1. CaPS<sub>3</sub> (R-3): PBEsol+D3(BJ) CBM effective mass 0.95 m_0
2. Co<sub>4</sub>N<sub>3</sub> (I4/mmm): SevenNet-l3i5 (machine-learned potential) lowest zone-center optical phonon frequency (negative if imaginary) -205.2 1/cm
3. ZrGe<sub>2</sub>O<sub>6</sub> (P-31m): MACE-MPA-0 (machine-learned potential) enthalpy of formation -2.35 eV/atom
4. CuAl2-type FeGe<sub>2</sub>, uniaxially strained by -0.75% along [001]: DFT-PBEsol reflectance at 589 nm 49.90 %, real part of the complex refractive index at 589 nm 3.797, imaginary refractive index (589 nm) 2.703, real part of the complex refractive index at 193 nm 1.207, imaginary refractive index (193 nm) 3.091
5. Sb<sub>2</sub>S<sub>2</sub>Se (Immm): PBE0 (remark: doubtful) calculated band-gap energy 0.79 eV [experiment: Sb2S2Se (alloy, Pnma): band gap 1.42 eV (film, optical transmission)]
6. Sr2Cu3O5 (Immm), -2.25% biaxial strain in the (001) plane, other dimensions held: PET-MAD-S 1.6 (machine-learned potential) E<sub>strain</sub> 12.45 meV/atom, direction-averaged in-plane stress σ<sub>ip</sub> (positive for tension) -7.686 GPa
7. GaAl4P4Bi (R3m): DFT-r2SCAN enthalpy of formation -0.47 eV/atom
8. Co4NiCu5 (Cm): EAM (force field) lowest zone-center optical phonon frequency (negative if imaginary) 81.43 1/cm
9. C<sub>20</sub>H<sub>17</sub>ClN<sub>2</sub>O<sub>4</sub> (P1), P = 8 GPa: SCAN hole eff. mass (directional harmonic avg.) 2.138 m_0
10. Sn<sub>3</sub>ZrS<sub>4</sub>Se<sub>4</sub> (P2/m): PET-MAD-S 1.6+D3(BJ) (machine-learned potential) enthalpy of formation -0.79 eV/atom
11. CsKCa2Bi2 (P4mm): PET-OMat-S (machine-learned potential) single-crystal elastic constant C44 4.55 GPa, ν<sub>VRH</sub> 0.294, polycrystalline longitudinal sound velocity 2.455 km/s, transverse acoustic velocity v<sub>T</sub> in polycrystalline form 1.326 km/s, Θ<sub>D</sub> (elastic) 124.5 K
12. cubic CsFeO<sub>2</sub>: DFT (LDA) (remark: not the ground state) DOS within ~0.2 eV of E<sub>F</sub> 0.720 states/eV per atom, DOS spin polarization near E<sub>F</sub> -32.97 %, highest spin magnetic moment among all atomic sites 2.425 μ_B [experiment: CsFeO2 (Pbca): ordered moment 3.9 μB (for Fe, neutron powder diffraction)]
13. AgAuNiSn (P3m1), P = 10 GPa: DFT-HSE06 V/N 16.2 Å³ per atom
14. HfMo<sub>8</sub> (I4/mmm): DFT-HSE06 enthalpy of formation -0.03 eV/atom
15. BaSrTi<sub>2</sub>O<sub>6</sub> (P4mm), +1.6% equibiaxial strain in (001): DFT-PBEsol (remark: doubtful) extraordinary minus ordinary refractive index 0.002
16. Hf<sub>2</sub>MnS<sub>4</sub> (C2/m): SevenNet-l3i5 (machine-learned potential) lowest zone-center optical phonon frequency (negative if imaginary) 73.10 1/cm
17. NaZn<sub>4</sub>As<sub>3</sub> (R-3m): vdW-DF-C09 (remark: doubtful: so small a gap may close between the k-points) calculated band-gap energy 0.03 eV
18. Fe<sub>2</sub>Co<sub>5</sub>Ni (I4/mmm), uniaxially strained by -3% along [001]: BEEF-vdW magnetic moment 1.76 Bohr magnetons per atom
19. Li<sub>2</sub>ReBr<sub>6</sub> (P-31m): DFT-r2SCAN (remark: not the ground state) magnetic moment 0.33 Bohr magnetons per atom
20. Mg<sub>3</sub>SnSSe<sub>3</sub> (Cm): DFT-HSE06 calculated band-gap energy 1.38 eV
21. CH<sub>3</sub>Cl (Cmc2<sub>1</sub>), P = 3 GPa: optB88-vdW V/N 9.7 Å³ per atom
22. MnRuIrGa (R3m): DFT-r2SCAN enthalpy of formation -0.46 eV/atom
23. Mn3IrRhSe8 (Cm), at 1 GPa: DFT-PBEsol (remark: not the ground state) DOS within ~0.4 eV of E<sub>F</sub> 0.496 states/eV per atom, DOS spin polarization near E<sub>F</sub> -1.61 %, highest spin magnetic moment among all atomic sites 4.066 μ_B
24. TiVO4 (C2/m): r²SCAN-L magnetic moment 0.17 Bohr magnetons per atom
25. Na<sub>2</sub>MgSiS<sub>4</sub> (I-42m): DFT-PBEsol bulk modulus K 35 GPa
26. Mo2ZnC (R-3m): DFT-r2SCAN enthalpy of formation 0.02 eV/atom
27. BaVMnP<sub>2</sub> (I-4m2): DFT-r2SCAN (remark: doubtful: the cells may be in different spin or electronic states, so their differences needn't come from the stated change) V/N 20.6 Å³ per atom
28. Cl (C2/m): DFT (LDA) calculated band-gap energy 1.96 eV
29. CuAl<sub>2</sub>O<sub>4</sub> (Fd-3m), uniaxially strained by -0.5% along [001]: DFT-r2SCAN (remark: doubtful: the cells may differ in a second way, such as a distortion that only some of them made, so their differences needn't come from the stated change) V/N 9.5 Å³ per atom [experiment: unstrained CuAl2O4 (Fd-3m): volume 9.40 Å³/atom (diffraction)]
30. MgGeN2 (R-3m): DFT-PBEsol single-crystal elastic constant C13 53.67 GPa, single-crystal elastic constant C33 433.2 GPa, single-crystal elastic constant C44 131.2 GPa, ν<sub>VRH</sub> 0.193, polycrystalline longitudinal sound velocity 8.556 km/s, transverse acoustic velocity v<sub>T</sub> in polycrystalline form 5.280 km/s
31. BiPTe<sub>3</sub> (R3m): LDA (VWN) calculated min. direct gap 0.334 eV
32. ZrSiS (P4/nmm), -1% equibiaxial strain in (110): PET-OMat-S+D3(BJ) (machine-learned potential) E<sub>strain</sub> 3.365 meV/atom, direction-averaged in-plane stress σ<sub>ip</sub> (positive for tension) -3.373 GPa